Calculated properties

According to Boltzmann equation in PET-OMat, on a structure that the potential relaxed and DFT didn't, SrW6Br6Cl8 [R-3] (temperature: 300) has a mean lattice thermal conductivity at 300 K by the Boltzmann equation in a learned potential of 0.42 W/(m K), a lattice thermal conductivity in its best direction at 300 K by the Boltzmann equation in a learned potential of 0.43 W/(m K), a lattice thermal conductivity in its worst direction at 300 K by the Boltzmann equation in a learned potential of 0.42 W/(m K), a ratio of the best direction's lattice thermal conductivity to the worst's at 300 K by the Boltzmann equation in a learned potential of 1.03, a mean lattice thermal conductivity with one isotope of each element at 300 K by the Boltzmann equation in a learned potential of 0.42 W/(m K) and a mean width of the phonons, as a share of their frequency, at 300 K by the Boltzmann equation in a learned potential of 4.12 %. At the r²SCAN level, the strontium tantalum oxide SrTa4O11 [P6_322] shows a lattice thermal conductivity along a at 300 K by the Boltzmann equation in r2SCAN of 1.83 W/(m K), a lattice thermal conductivity along b at 300 K by the Boltzmann equation in r2SCAN of 1.83 W/(m K), a lattice thermal conductivity along c at 300 K by the Boltzmann equation in r2SCAN of 3.43 W/(m K), a free path beyond which half of the heat is carried at 300 K by the Boltzmann equation in r2SCAN of 12.8 nm, a mean lattice thermal conductivity with one isotope of each element at 300 K by the Boltzmann equation in r2SCAN of 2.40 W/(m K) and a share of the heat-carrying phonons' scattering that is by four-phonon collisions at 300 K by the Boltzmann equation in r2SCAN of 18.9 %. According to r2SCAN+rVV10, Rb2HTeI [R3m] has a net moment of 0.00 μB/atom. At the r²SCAN level, CuInAs2Se6 [P31c] shows a density of 5.01 g/cm³, an energy above competing phases of 87 meV/atom and a cohesive energy of 2.93 eV/atom. According to r2SCAN+rVV10, the lanthanum indium sulfide LaInS2 [R-3m] has an energy of formation of -1.62 eV/atom. At the r2SCAN+D4 level, ZrNbSi2P5 [R3m] (remark: the magnetic order is undecided) shows a net moment of 0.05 μB/atom. According to HSE06, the barium lutetium hafnium oxide Ba4Lu4HfO12 [P-3] (temperature: 300) has a lattice thermal conductivity along c at 300 K by the Boltzmann equation in HSE06 of 3.47 W/(m K). According to linear response in r2SCAN, the magnesium beryllium boride Mg4BeB7 [P-6m2] (spin-orbit: if heavy) has an electron-phonon coupling λ of 0.81. According to r²SCAN, the tungsten iridium boride WIr2B6 [Cmcm] has a volume of 9.2 Å³/atom. Measurements on NdSBr (P21/c) find a volume of 27.81 Å³/atom (diffraction). According to r²SCAN, NdSBr [P2_1/c] has a volume of 28.7 Å³/atom. According to r²SCAN, the strontium lanthanum titanium nitride SrLaTiN3 [P4/nmm] has an energy of formation of -1.57 eV/atom. At the r²SCAN level, Li5MgB5 [P-6m2] shows an energy of formation of -0.14 eV/atom. At the r²SCAN level, the zinc tin oxide ZnSn2O3 [Imm2] shows an electronic permittivity by r2SCAN of 5.61. According to HSE06, with r2SCAN's spin-orbit correction, molybdenum trioxide [P2_1] (wavelength: 355, thickness: 2000, diameter: 50, bias: 3, gap: HSE06, bands: semilocal) has a calculated band gap in the photodiode of 2.80 eV. At the a learned potential, harmonic, on a structure that the potential relaxed and DFT didn't level, Na9CoGe6O18 [R3] shows a lowest optical phonon at Γ (negative if imaginary) by a learned potential of 46 cm⁻¹, a highest phonon at Γ without the LO shift by a learned potential of 918 cm⁻¹, a lowest phonon among the waves that double the cell (negative if imaginary) by a learned potential of -108 cm⁻¹, a most imaginary phonon (negative, or 0 if there is none) by a learned potential of -108 cm⁻¹ and a top of the phonon spectrum by a learned potential of 943 cm⁻¹. According to r²SCAN, dysprosium oxysulfide [P-3m1] has a lattice thermal conductivity along a at 300 K by the Boltzmann equation in r2SCAN of 17.79 W/(m K), a lattice thermal conductivity along b at 300 K by the Boltzmann equation in r2SCAN of 17.79 W/(m K), a lattice thermal conductivity along c at 300 K by the Boltzmann equation in r2SCAN of 12.05 W/(m K), a free path beyond which half of the heat is carried at 300 K by the Boltzmann equation in r2SCAN of 61.9 nm, a mean lattice thermal conductivity with one isotope of each element at 300 K by the Boltzmann equation in r2SCAN of 16.04 W/(m K) and a share of the heat-carrying phonons' scattering that is by four-phonon collisions at 300 K by the Boltzmann equation in r2SCAN of 4.0 %. According to r²SCAN, the titanium platinum silicide TiPtSi [F-43m] has an energy of formation of -1.06 eV/atom. At the HSEsol level, Rb2Sn4TeI8 [I4/m] shows a static permittivity of 18.0. At the r²SCAN level, CsCu3SeS2 [P4_2/mmc] shows a contrast of the reflectance between polarisations at 555 nm of 3 points. According to r2SCAN+rVV10, VS [P63/mmc] has a bulk modulus of 100 GPa. At the r2SCAN+rVV10 level, rhombohedral lead zirconate [R3m] shows a net moment of 0.00 μB/atom. At the r²SCAN level, monoclinic cadmium metasilicate shows a net moment of 0.00 μB/atom. According to HSEsol, BeAl3As3S [Pmn2_1] (remark: without LO-TO splitting) has a top optical phonon of 532 cm-1. According to r²SCAN, the barium titanium nitride BaTi5N6 [P4/nmm] has a bulk modulus of 165 GPa. At the r²SCAN level, MnGeO4 [Cmmm] shows a density of 5.72 g/cm³, an energy above competing phases of 5 meV/atom and a cohesive energy of 4.99 eV/atom. According to r2SCAN+rVV10, the thallium vanadium chloride TlVCl6 [C2/c] has a bulk modulus of 22 GPa. At the r2SCAN+rVV10 level, Cs2TlAs3P4 [Cmc21] shows an energy of formation of -0.34 eV/atom. According to r2SCAN+U, manganese selenite [Pnma] has a shear modulus of 43 GPa and a Young's modulus of 111 GPa. At the r²SCAN level, thenardite-type cadmium orthosilicate shows a calculated least direct gap of 2.29 eV. At the DFT (r2SCAN) level, chalcopyrite copper iron sulfide (start: r²SCAN) shows a band gap of the r2SCAN run from which G0W0 starts of 0.51 eV. At the HSE06, with r2SCAN's spin-orbit correction level, the copper magnesium aluminum telluride CuMg2AlTe4 [I-42m] (wavelength: 355, thickness: 2000, diameter: 80, bias: 5, gap: HSE06, bands: semilocal) shows a calculated band gap in the photodiode of 2.40 eV. According to Boltzmann equation in r2SCAN, the lutetium gold antimonide Lu3Au3Sb4 [I-43d] (temperature: 300) has a mean lattice thermal conductivity at 300 K by the Boltzmann equation in r2SCAN of 0.99 W/(m K), a lattice thermal conductivity in its worst direction at 300 K by the Boltzmann equation in r2SCAN of 0.99 W/(m K), a ratio of the best direction's lattice thermal conductivity to the worst's at 300 K by the Boltzmann equation in r2SCAN of 1.00, a mean width of the phonons, as a share of their frequency, at 300 K by the Boltzmann equation in r2SCAN of 1.93 % and a share of the lattice thermal conductivity that is tunnelling between modes at 300 K by the Boltzmann equation in r2SCAN of 12.03 %.